PET-OMAD-S (machine-learned potential) run on O4SeTe (Ima2), -1.5% biaxial strain in the (100) plane finished: V/N = 15.1 A^3/atom [measured: unstrained O4SeTe (P1): volume = 15.14 Å³/atom (diffraction)]
HSE06 run on HfVS2Se2 (P-3m1) (remark: doubtful) finished: calculated energy band gap = 0.37 eV
PBEsol+DMFT run on Fe3La2Sb4Zn (P-4m2) finished: largest local d moment surviving at long times in the paramagnet = 2.279 Bohr magnetons, largest instantaneous d-shell magnetic moment = 2.527 Bohr magnetons
MN12-SX run on In3O6Sc (R-3) finished: calculated energy band gap = 2.79 eV